Computed values

| crystal | space group | system | theory | remark | result | observed |
|---|---|---|---|---|---|---|
| YFe2S3 | P-3m1 | - | GGA-PBEsol | not the ground state | ΔE_f -0.78 eV/atom | - |
| rhombohedral Sr2SSe | R3m | - | GGA-PBEsol | - | V/N 28.3 Å^3/atom | - |
| yavapaiite-type SrGeP2O8 | C2/m | uniaxially strained by +0.5% along [010] | r²SCAN | - | static ε_r 10.9 | - |
| orthorhombic GaAl2N3 | Imm2 | at 3 gigapascals | HSE06+BSE | - | n at 589 nm including e–h interaction 2.291 | GaAl2N3 (alloy, P63mc): refractive index 2.211 (film, along c, prism coupling at 632.8 nm) |